Simulation summary

r2SCAN predicts that RuLu (Pm-3m, no. 221) has a length of lattice vector a of 3.3123 Å. Experiment gives it a = 3.329 Å (diffraction).
PBEsol predicts that polar o-HfO2 co-doped with cation-site Nb (12.5%) and anion-site N (6.25%) (relaxed lattice parameters and positions (zero stress), one Hf28Nb4O60N4 SQS, no configurational averaging) (remark: not checked against measurements) has a unit-cell dimension a of 5.219 Å, a lattice parameter b of 4.999 Å and a unit-cell parameter c of 5.035 Å.
r2SCAN+rVV10 gives perovskite-type CaTiO3 in which hafnium replaces 4 of the titanium atoms in 8 formula units (single stress-free SQS cell, P1, axes apc ≤ bpc ≤ cpc) (remark: not checked against measurements) a length of lattice vector a of 3.896 Å, a b of 3.899 Å, a c-axis length of 3.911 Å, a volume per formula unit of 59.38 Å³, an average inter-octahedral bond angle at the shared anions of 149.4 degrees and a maximum angular distortion of the unit cell from 90° of 1.5 degrees.
PBEsol predicts that polar orthorhombic Hf0.75Zr0.25O2 (space group 29) with cation-site Sr at 6.25% and compensating O vacancies on 3.12% of the O sublattice (relaxed lattice parameters and positions (zero stress), one Hf23Zr7Sr2O62 SQS, no configurational averaging) (remark: not checked against measurements) has a unit-cell dimension a of 5.260 Å, a lattice parameter b of 5.031 Å and a unit-cell parameter c of 5.099 Å.
r2SCAN predicts that fcc Ir (Fm-3m, no. 225) has a length of lattice vector a of 3.845 Å. In the lab, Ir (Fm-3m) shows a = 3.84 Å.
PBEsol predicts that w-AlN with Be at 18.8% of the metal sites and charge-balancing vacancies at 6.25% of the N sites (relaxed lattice parameters and positions (zero stress), one Al39Be9N45 SQS, no configurational averaging) (remark: not checked against measurements) has a unit-cell dimension a of 3.094 Å and a unit-cell parameter c of 4.915 Å.
r2SCAN+rVV10 gives layered hexagonal (held flat) Al0.75Sc0.25N with La on 8.33% of the cation sites (clamped to the wurtzite phase's (0001) plane at -1% biaxial strain, one quasi-random Al32Sc12La4N48 cell) (remark: not checked against measurements) a unit-cell dimension a of 3.259 Å and a unit-cell parameter c of 4.795 Å.
LDA gives GaN (wurtzite), Y content 33.3% of cation sites ((0001) film, biaxial strain ε = 0%, one quasi-random cation arrangement in a Ga32Y16N48 cell) (remark: not checked against measurements) a unit-cell dimension a of 3.367 Å and a unit-cell parameter c of 5.244 Å.
PBEsol gives RP-structured Sr4Zr3O10 (SG P21/c, stress = 0, ideal RP axes a ≤ b) (remark: the Ruddlesden-Popper cell can't hold tilts that may lower it) a length of lattice vector a of 4.100 Å, a b of 4.100 Å, a c-axis length of 28.967 Å and a volume per formula unit of 243.49 Å³.
r2SCAN+rVV10 predicts that a (111) superlattice composed of the perovskites SrTiO3 and CaZrO3 (1 and 1 cation planes in turn, stress-free, space group Pc, pseudocubic axes a ≤ b ≤ c) (remark: not checked against measurements) has a length of lattice vector a of 3.947 Å, a b of 3.960 Å, a c-axis length of 3.960 Å, a volume per formula unit of 61.90 Å³, an average inter-octahedral bond angle at the shared anions of 155.2 degrees and a maximum angular distortion of the unit cell from 90° of 0.7 degrees.
HSE06 predicts that polar orthorhombic (Pca21) HfO2 with Dy on 18.8% of the cation sites and compensating vacancies on 4.69% of the O sites (stress-free, one quasi-random Hf26Dy6O61 cell) (remark: not checked against measurements; the polar phase is strongly distorted) has a unit-cell dimension a of 5.229 Å, a lattice parameter b of 5.116 Å and a unit-cell parameter c of 5.139 Å.
r2SCAN gives wurtzite GaN alloyed with Mg and Zr at 16.7% and 16.7% of the cation sites, respectively ((0001) film, biaxial strain ε = -2%, one quasi-random cation arrangement in a Ga32Mg8Zr8N48 cell) (remark: not checked against measurements) a unit-cell dimension a of 3.227 Å and a unit-cell parameter c of 5.313 Å.
r2SCAN gives a random zinc-blende In0.75Ga0.25P alloy an a-axis length of 5.791 Å, a ⟨r_Ga-P⟩, mean bond length of 2.394 Å and a ⟨r_In-P⟩, mean bond length of 2.548 Å.
LDA gives ZB Al0.75Sc0.25N:Zn (Zn on 6.25% of cation sites, compensating V_N on 2.08% of N sites) (relaxed lattice parameters and positions (zero stress), one Al33Sc12Zn3N47 SQS, no configurational averaging) (remark: not checked against measurements) a unit-cell dimension a of 4.464 Å.
r2SCAN+rVV10 gives polar orthorhombic Hf0.5Zr0.5O2 (space group 29) with cation-site Ba at 3.12% and compensating O vacancies on 1.56% of the O sublattice ((001) film, biaxial strain ε = -3%, one quasi-random cation arrangement in a Zr16Hf15BaO63 cell) (remark: not checked against measurements) a unit-cell dimension a of 5.114 Å, a lattice parameter b of 4.891 Å and a unit-cell parameter c of 5.196 Å.
r2SCAN+rVV10 gives rock salt AlN with Ca on 16.7% of the cation sites and Zr on 16.7% of the cation sites (stress-free, one quasi-random Al32Ca8Zr8N48 cell) (remark: not checked against measurements) a unit-cell dimension a of 4.351 Å.
LDA predicts that B3-type AlN with cation-site occupancies of 4.17% Mg and 4.17% Ti (relaxed lattice parameters and positions (zero stress), one Al44Mg2Ti2N48 SQS, no configurational averaging) (remark: not checked against measurements) has a unit-cell dimension a of 4.363 Å.
PBEsol gives cubic (zinc blende) Al0.75Sc0.25N with 2.08% cation substitution by Zn and 2.08% anion substitution by O (relaxed lattice parameters and positions (zero stress), one Al35Sc12ZnN47O SQS, no configurational averaging) (remark: not checked against measurements) a unit-cell dimension a of 4.496 Å.
r2SCAN gives bcc K a length of lattice vector a of 5.349 Å. In experiments on it, a = 5.344 Å.
LDA gives Al0.67Sc0.33N (wurtzite), Ga content 33.3% of cation sites (relaxed lattice parameters and positions (zero stress), one Sc16Al16Ga16N48 SQS, no configurational averaging) a unit-cell dimension a of 3.254 Å and a unit-cell parameter c of 5.047 Å.
PBEsol predicts that monoclinic ZrO2 (P21/c) has a length of lattice vector a of 5.128 Å, a b of 5.215 Å, a c-axis length of 5.293 Å and an interaxial angle β of 99.557 degrees. As measured, ZrO2 (P21/c) has a = 5.148, b = 5.203, c = 5.316 Å (on the paper's own axes).
HSE06 gives wurtzite AlN alloyed with Mg and Sn at 25% and 25% of the cation sites, respectively (relaxed lattice parameters and positions (zero stress), one Al24Mg12Sn12N48 SQS, no configurational averaging) (remark: not checked against measurements) a unit-cell dimension a of 3.263 Å and a unit-cell parameter c of 5.206 Å.
r2SCAN+rVV10 gives the 180° domain wall on (21-30) in wurtzite Al0.704Sc0.296N (an IDB* with a kink every 2½ cells, whose step moves those kinks, one random arrangement of 216 sites) a lattice parameter a of a single domain of 3.234 Å and a single-domain lattice constant c of 5.038 Å.
r2SCAN gives Si-doped wurtzite Al0.75Sc0.25N with Si on 6.25% of cation sites and charge-compensating vacancies on 2.08% of cation sites ((0001) film, biaxial strain ε = +2%, one quasi-random cation arrangement in an Al32Sc12Si3N48 cell) (remark: not checked against measurements) a unit-cell dimension a of 3.280 Å and a unit-cell parameter c of 4.904 Å.
HSE06 predicts that wurtzite GaN with Y on 4.17% of the cation sites (stress-free, one quasi-random Ga46Y2N48 cell) (remark: not checked against measurements) has a unit-cell dimension a of 3.210 Å and a unit-cell parameter c of 5.201 Å.
PBEsol predicts that w-AlN with Zn at 12.5% of the metal sites and charge-balancing vacancies at 4.17% of the N sites (relaxed lattice parameters and positions (zero stress), one Al42Zn6N46 SQS, no configurational averaging) (remark: not checked against measurements) has a unit-cell dimension a of 3.139 Å and a unit-cell parameter c of 5.027 Å.
HSE06 gives polar orthorhombic (Pca21) HfO2 with Sc on 6.25% of the cation sites and Nb on 6.25% of the cation sites (stress-free, one quasi-random Hf28Sc2Nb2O64 cell) (remark: not checked against measurements) a unit-cell dimension a of 5.239 Å, a lattice parameter b of 5.020 Å and a unit-cell parameter c of 5.052 Å.
r2SCAN gives wurtzite AlN with O on 6.25% of the anion sites and compensating vacancies on 2.08% of the cation sites ((0001) film at -2% biaxial strain, Al47N45O3 cell) (remark: not checked against measurements) a unit-cell dimension a of 3.046 Å and a unit-cell parameter c of 5.022 Å.
PBEsol predicts that RP-structured Ca3Hf2O7 ((001) film at +2% biaxial strain, space group Cmc21, the ideal Ruddlesden-Popper cell's axes a ≤ b) (remark: not checked against measurements) has a length of lattice vector a of 4.082 Å, a b of 4.082 Å, a c-axis length of 19.406 Å, a volume per formula unit of 161.67 Å³ and an average inter-octahedral bond angle at the shared anions of 148.3 degrees.
LDA gives polar o-Hf0.5Zr0.5O2 with 6.25% of the cations replaced by Ti ((111) film, biaxial strain ε = +3%, one quasi-random cation arrangement in a Hf15Zr15Ti2O64 cell) (remark: not checked against measurements) a unit-cell dimension a of 5.265 Å, a lattice parameter b of 5.037 Å and a unit-cell parameter c of 5.040 Å.
PBEsol gives TiO2 (anatase, 8 f.u. cell, 4 Zr in place of Ti) (SG P21, 1 SQS cell, unstressed, ideal-anatase axes a ≤ b) (remark: not checked against measurements) a length of lattice vector a of 3.884 Å, a b of 3.884 Å, a c-axis length of 10.145 Å, a volume per formula unit of 38.26 Å³ and a maximum angular distortion of the unit cell from 90° of 0.5 degrees.
LDA gives layered hexagonal AlN (layers constrained to be planar) with 25% of the cations replaced by B atoms that fill adjacent basal planes one after another (Al36B12N48 periodic cell, no epitaxial constraint, relaxed lattice) (remark: not checked against measurements) a unit-cell dimension a of 3.270 Å and a unit-cell parameter c of 3.961 Å.